Cs2ZrSe3 (Cmcm) by HSE06, with r2SCAN's spin-orbit correction → calculated band gap in the cell 2.12 eV
PdSO3 (P2_1/m) by vdW-DF3-opt2 → formation energy -0.9 eV per atom
chalcopyrite CuAlSe2 by G0W0 from HSE06 → excess of the least direct gap over the band gap by G0W0 from HSE06 0.00 eV
CdBiP (C2) by r2SCAN+rVV10 → volume 27 Å³ per atom
Ta2WRe (Fm-3m) by r2SCAN meta-GGA → net magnetic moment 0.0 μB per atom
defect chalcopyrite ZnGa2S4 by r2SCAN meta-GGA → formation energy -0.9 eV per atom
ScMn2Al5 (I4/mmm) by the RPA on formation and cohesion (on r2SCAN's orbitals) → cohesive energy by the RPA 3.48 eV per atom
CaInF5 (C2/c) by G0W0 with spin-orbit coupling → calculated band gap 8.7 eV
TlScS2 (P6_3/mmc) by HSE06 hybrid DFT → calculated least direct gap 2.68 eV, calculated band gap with spin-orbit coupling 1.27 eV [observed: band gap 1.51 eV (optical)]
B1 LiBr by r2SCAN meta-GGA → formation energy -1.7 eV per atom [observed: formation enthalpy -350.2 kJ/mol (298 K, thermochemical tables)]
Zr4MnCu (P4/mcc) by r2SCAN meta-GGA → net magnetic moment 0.0 μB per atom
Fe5Si2B (I4/mcm) by r2SCAN with spin-orbit coupling in second variation → orbital moment of the most magnetic atom in r2SCAN 0.054 μB